Computed values

Crystal & Space group & Case & Theory & Remark & Result & expt. \\
\hline
Cd$_{2}$SSe & #156 & -1.5% biaxial strain in the (11-20) plane & GGA-PBEsol & - & computed energy band gap 0.66 eV & - \\
InGaAl2N4 & P3m1 & - & revPBE & - & computed energy band gap 1.13 eV & - \\
sinoite (Si$_{2}$N$_{2}$O) & - & -1% uniaxial strain along [001] & HSE06@PBE & - & computed energy band gap 6.57 eV & - \\
β-quartz SiO$_{2}$ & - & - & GGA-PBE & - & mean atomic volume 14.0 Å³/atom & volume 13.23 Å³/atom (diffraction) \\
Ti$_{4}$InAl$_{3}$ & #65 & - & r²SCAN & - & E$_{f}$ -0.39 eV atom⁻¹ & - \\
Au8O3S & P-42m & +0.8% biaxial strain in the (001) plane & GGA-PBEsol & - & computed min. direct gap 0.421 eV & - \\
Y3Sc4N7 & R-3m & R-3m order with 43% unlike pairs & optB88-vdW & doubtful: the gap is so narrow that the bands may be crossed or inverted & computed min. direct gap 0.707 eV & - \\
InSn & Cmme & at 1 GPa & rev-vdW-DF2 & - & computed energy band gap 0.00 eV & InSn (phase not stated) at ambient pressure: band gap 0 eV (a metal, no gap) \\
KLaTi2O6 & Amm2 & at 8 GPa & r²SCAN & - & mean atomic volume 11.5 Å³/atom & - \\
La$_{2}$TaNbO$_{8}$ & #3 & - & AM05 & - & electron effective mass 2.24 m_0 & - \\
Cd$_{2}$ZnCl$_{6}$ & #12 & +0.8% biaxial strain in the (010) plane & LDA & doubtful & hole eff. mass (directional harmonic avg.) 1.570 m_0 & - \\
NbW & Cmmm & - & CHGNet 0.3.0 (machine-learned potential) & - & mean atomic volume 17.1 Å³/atom & - \\